| Formula | Space group | Case | Functional | Electron work function [eV] | experimental value |
|---|---|---|---|---|---|
| tetragonal BaMnAu2 | P4/mmm, #123 | (110) facet, 9.7 Å film | DFT (PBEsol) | 2.67 | - |
| LiNb2O5 | Pmmn | (010) surface, 6.1 Å film | DFT (r2SCAN) | 2.95 | - |
| NbGeSb | P4/nmm | (100) surface, 3.7 Å film | DFT (PBEsol) | 4.30 | - |
| monoclinic BiTaS2Se2 | Cm, #8 | two-dimensional (2D) nanosheet, 2 layers | DFT-LDA | 5.78 | - |
| fcc palladium | - | (111) facet, 6.7 Å film | DFT (PBE) | 5.20 | work function 5.67 eV ((111) face, from a review of measurements) |
| ScIn3 | - | (111) slab, about 13 Å thick, with Ga for the outermost In | DFT (PBEsol) | 4.08 | - |
| Cu | Fm-3m | (111) surface, 12.6 Å film | DFT (PBE) | 4.77 | work function 4.86 eV (single crystal, (111) face, photoelectric) |
| TiSi | Cmmm | (010) surface, 6.2 Å film | DFT (PBEsol) | 3.66 | - |